Simulation summary

La3KTe4 (space group R-3m, rhombohedral); r²SCAN+rVV10; shear modulus 20 GPa; Young's modulus 51 GPa
Hf2Sc2Li2N5 (space group P-3m1, trigonal); DFT (r2SCAN); magnetic moment 0.0 μB per atom
CuBiF8 (space group C2/m, monoclinic); HSE06+D3; theoretical band gap with spin-orbit coupling 2.82 eV; density 5.14 g/cm³; energy above competing phases 103 meV/atom
Pt5ScSi (space group P4/mmm, tetragonal); DFT (r2SCAN); formation energy -1.0 eV per atom
Ti3LiS6 (space group P-3m1, trigonal); r²SCAN+rVV10; magnetic moment 0.0 μB per atom
SnPdTa6 (space group Pmma, orthorhombic); DFT (r2SCAN); volume 18 Å³ per atom
Mg5FeSiO8 (space group Immm); hybrid DFT (HSE06); volume 10 Å³ per atom
Sc15BaS16 (space group R-3m, rhombohedral), no spin; DFT (r2SCAN); density 3.75 g/cm³; cohesive energy 5.54 eV/atom; states at Fermi level 0.525 per eV per atom
TiCu4S4 (space group P-43m, cubic); hybrid DFT (HSE06); theoretical least direct gap 2.60 eV
ZnPd2Mn (space group I4/mmm, tetragonal); DFT (r2SCAN); bulk modulus 151 GPa
Rh2TmGe2 (space group I4/mmm, tetragonal); DFT (r2SCAN); shear modulus 68 GPa; Young's modulus 178 GPa
TaY2NaRb4O8 (space group Cmce, orthorhombic); r²SCAN+rVV10; density 5.58 g/cm³; energy above competing phases 65 meV/atom; cohesive energy 5.46 eV/atom
AcSBr (space group Pbca, orthorhombic), (121) surface; r²SCAN+rVV10; surface energy 0.5 J/m²
Ga2MgGeP4 (space group Pc, monoclinic); DFT (r2SCAN); density 3.53 g/cm³; energy above competing phases 29 meV/atom; cohesive energy 3.54 eV/atom
ThCeO4 (space group P4/mmm, tetragonal), (201) surface; DFT (PBEsol); surface energy 1.1 J/m²
In15Ag48P (space group P-6m2, hexagonal); DFT (r2SCAN); volume 18 Å³ per atom
La3O4 (space group R-3m, rhombohedral); DFT (r2SCAN); formation energy -3.4 eV per atom
Nb7ScNa26O32 (space group P1, triclinic); DFT (r2SCAN); formation energy -2.3 eV per atom
WNb5Ba4CsO20 (space group Pmmm, orthorhombic); DFT (r2SCAN); mean surface energy of the equilibrium shape 0.36 J/m²; share of the equilibrium shape on its main form of face 69 %; flatness of the equilibrium shape 4.12; elongation of the equilibrium shape 1.06; sphericity of the equilibrium shape 0.65; formation energy of a 5 nm particle -2.911 eV per atom
Ir7Ca4As6 (space group Im-3m, cubic), (111) surface; DFT (r2SCAN); surface energy 1.1 J/m²
cuprous selenide (space group C2/c, monoclinic); DFT (r2SCAN); density 6.26 g/cm³; energy above competing phases 140 meV/atom; cohesive energy 3.46 eV/atom; states at Fermi level 0.02 per eV per atom; vs experiment: Cu2Se (monoclinic): density = 6.84 g/cm³; Cu2Se (phase not stated): cohesive energy = 3.34 eV per atom (heats of formation)
Ti6Sc2N7 (space group Fm-3m, cubic); DFT (r2SCAN); shear modulus 168 GPa; Young's modulus 408 GPa
CdSrB2O5 (space group C2/c, monoclinic); hybrid DFT (HSE06); theoretical least direct gap 5.11 eV
dibarium nitride (space group P-3m1, trigonal); r²SCAN+rVV10; volume 35 Å³ per atom; vs experiment: Ba2N (R-3m): volume = 35.03 Å³/atom (293 K, diffraction)